Calculated properties

PdRuNi2Ge2Si2 [Pm], at 5 GPa
functional: PBE
D(E) averaged from about 0.4 eV below to about 0.4 eV above E_F: 0.277 states/eV per atom

ordered TiS0.4Se1.6 [P-3m1]
functional: optB88-vdW
D(E) averaged from about 0.4 eV below to about 0.4 eV above E_F: 0.300 states/eV per atom

Sn4Pb9Si3 [P3m1]
functional: PBE
D(E) averaged from about 0.4 eV below to about 0.4 eV above E_F: 0.328 states/eV per atom

C14 Laves phase Fe2Ti [P63/mmc]
functional: LDA
D(E) averaged from about 0.4 eV below to about 0.4 eV above E_F: 1.484 states/eV per atom
spin polarization near E_F: -8.93 %
maximum spin magnetic moment on a single atom: 0.878 Bohr magnetons
measured: ordered moment 1.4 μB (for Fe, the largest, on the 6h site, at 4 K)

W3Mo3Co7 [R3m]
functional: PBEsol
D(E) averaged from about 0.4 eV below to about 0.4 eV above E_F: 1.126 states/eV per atom
spin polarization near E_F: -5.33 %
maximum spin magnetic moment on a single atom: 0.939 Bohr magnetons

Mo2NbS8W [Pmm2], +2.4% uniaxial deformation along [100]
functional: LDA
D(E) averaged from about 0.4 eV below to about 0.4 eV above E_F: 0.299 states/eV per atom

TiRe3S4Te4 [R3m]
functional: r2SCAN
D(E) averaged from about 0.4 eV below to about 0.4 eV above E_F: 0.440 states/eV per atom

NbW2MoSe8 [P3m1], at 4 GPa
functional: GFN1-xTB (tight binding)
D(E) averaged from about 0.4 eV below to about 0.4 eV above E_F: 0.297 states/eV per atom